{"formula": "palladium cadmium phosphide Pd5CdP", "sg": "P4/mmm", "case": "(001) facet", "xc": "r²SCAN", "meta-GGA (r2SCAN) adsorption energy for *H [eV]": -0.49, "ΔE_CO* (r2SCAN) [eV]": -1.548, "ΔE(H*) − ΔE(CO*) computed with r2SCAN [eV]": 1.06}
{"formula": "strontium yttrium selenide SrY2Se3", "sg": "P-3m1", "xc": "r²SCAN", "calculated band gap [eV]": 0.00}
{"formula": "MgAs2", "sg": "I4122", "xc": "r2SCAN+rVV10", "crystal density [g/cm3]": 4.04, "formation energy with respect to competing phases [meV per atom]": 48, "cohesive energy E_c [eV/atom]": 3.06}
{"formula": "GdPt2Sn intermetallic", "sg": "P63/mmc", "case": "(10-16) facet", "xc": "r²SCAN", "surface energy γ [J/m2]": 1.30}
{"formula": "titanium niobium nitride Ti7NbN8", "sg": "Fm-3m", "case": "(100) facet", "xc": "r²SCAN", "remark": "on the Ti3NbN4 side of (100), N next to Nb, H to N and Nb", "energy barrier for NH3 dissociation from the molecularly adsorbed state (r²SCAN) [eV]": 1.01, "ΔE‡_diss from NH3(g) (r²SCAN) [eV]": 0.11, "r2SCAN saddle-point energy for NH3 dissociation [eV]": 0.113}
{"formula": "CsCOF3 (caesium trifluoromethoxide)", "sg": "P21/c", "xc": "HSE", "calculated band gap [eV]": 8.30}
{"formula": "YHf4N6", "sg": "Cmcm", "xc": "r²SCAN", "ΔE_f [eV/atom]": -1.97}
{"formula": "yttrium iron germanide Y2FeGe4", "sg": "P21", "xc": "r²SCAN", "crystal density [g/cm3]": 6.41, "formation energy with respect to competing phases [meV per atom]": 8, "cohesive energy E_c [eV/atom]": 4.66, "D(E_F) [per eV per atom]": 0.37}
{"formula": "potassium copper antimonide K5CuSb2", "sg": "R-3m", "xc": "r²SCAN", "calculated band gap [eV]": 1.28}
{"formula": "cadmium tin oxide Cd6SnO8", "sg": "Fm-3m", "xc": "the RPA on formation and cohesion (on r2SCAN's orbitals)", "remark": "from white Sn", "formation energy E_f at the RPA level [eV/atom]": -1.40}
{"formula": "indium chromium oxide In3CrO6", "sg": "Ia-3", "xc": "r²SCAN", "ΔE_f [eV/atom]": -1.96}
{"formula": "iron titanium oxide Fe9Ti3O16", "sg": "P-1", "xc": "r2SCAN+U", "elastic shear modulus [GPa]": 55, "Young's modulus [GPa]": 150}
{"formula": "Li3Mg4Al2 intermetallic", "sg": "P-3m1", "xc": "r²SCAN", "ΔE_f [eV/atom]": -0.09}
{"formula": "Ni13Ga9", "sg": "C2/m", "case": "(100) surface, no spin", "xc": "r²SCAN", "surface energy γ [J/m2]": 1.88}
{"formula": "NbIrTe4 (niobium iridium tetratelluride)", "sg": "P2/m", "case": "NSP calculation", "xc": "r2SCAN+rVV10", "ΔE_f [eV/atom]": -0.28}
{"formula": "Li2SnTeO6", "sg": "P-31c", "xc": "r²SCAN", "average volume per atom [Å³/atom]": 12.0, "experiment": "Li2SnTeO6 (Pnn2): volume = 10.89 Å³/atom (diffraction)"}
{"formula": "orthorhombic strontium zirconium oxide", "sg": "Pnma", "xc": "r²SCAN", "remark": "no self-trapped carrier was found", "self-trapping energy of the electron polaron [eV]": 0.00, "self-trapping energy of a metal- or metalloid-centered electron polaron [eV]": 0.00}
{"formula": "Ca5Au2", "sg": "C2/c", "xc": "r²SCAN", "ΔE_f [eV/atom]": -0.57}
{"formula": "Ga2SnTe", "sg": "I-42d", "case": "(110) surface", "xc": "r²SCAN", "surface energy γ [J/m2]": 0.49}
{"formula": "LN-type zinc metatitanate", "case": "iridium incorporated on the titanium sublattice (Ir_Ti)", "xc": "r2SCAN, against HSE06's band edges", "donor ionization energy ΔE_D from the conduction band edge [eV]": 2.59, "energy of the defect's acceptor level (E_VBM = 0) [eV]": 2.47, "deepest defect energy level (above the VBM or below the CBM, whichever is closer) [eV]": 2.10}
{"formula": "rubidium iron phosphide RbFe2P2", "sg": "I4/mmm", "xc": "r²SCAN", "crystal density [g/cm3]": 4.15, "formation energy with respect to competing phases [meV per atom]": -62, "cohesive energy E_c [eV/atom]": 3.87}
{"formula": "Na2AgSb", "sg": "Cmcm", "xc": "HSE", "calculated E_g^dir [eV]": 1.16, "calculated band gap with SOC [eV]": 1.02}
{"formula": "BiGeTe3", "sg": "R-3", "xc": "HSE", "average volume per atom [Å³/atom]": 36.5}
{"formula": "Cu4Au5 intermetallic", "sg": "I4/mmm", "xc": "r²SCAN", "ΔE_f [eV/atom]": -0.03}
{"formula": "AgCuZnSnTe4", "sg": "I-4", "xc": "r2SCAN+rVV10", "ΔE_f [eV/atom]": -0.24}
{"formula": "Ca3Ga3SbSi2O14", "sg": "P321", "xc": "r²SCAN", "ΔE_f [eV/atom]": -2.69}
{"formula": "Tl2GeTeO6", "sg": "R3", "case": "hydrogen interstitial (H_i)", "xc": "the study of a defect in DD-RSH-CAM (with r2SCAN+rVV10's lattice and size correction)", "E_A − E_VBM of the defect (DD-RSH-CAM) [eV]": 2.30, "deepest defect level from the nearest band edge (DD-RSH-CAM) [eV]": 1.67, "depth of the hydrogen interstitial donor level below the conduction band edge, from DD-RSH-CAM [eV]": 1.67, "DD-RSH-CAM defect formation energy of the +1 hydrogen interstitial at the valence band edge (relative to gaseous H2) [eV]": -0.74}
{"formula": "LiCaBi intermetallic", "sg": "Pnma", "xc": "r2SCAN+rVV10", "average volume per atom [Å³/atom]": 25.6}
{"formula": "CaScBi intermetallic", "sg": "I4/mmm", "xc": "GGA-PBEsol", "average volume per atom [Å³/atom]": 28.0}
{"formula": "LiGe2P3", "sg": "Cmc21", "xc": "r²SCAN", "magnetic moment per atom [μB per atom]": 0.00}
{"formula": "Hf24Ge15Bi", "sg": "Imm2", "xc": "r²SCAN", "crystal density [g/cm3]": 12.17, "formation energy with respect to competing phases [meV per atom]": 24, "cohesive energy E_c [eV/atom]": 6.04, "D(E_F) [per eV per atom]": 0.54}
{"formula": "Cu3SiO4", "sg": "I-42m", "xc": "r2SCAN+U", "ΔE_f [eV/atom]": -1.48}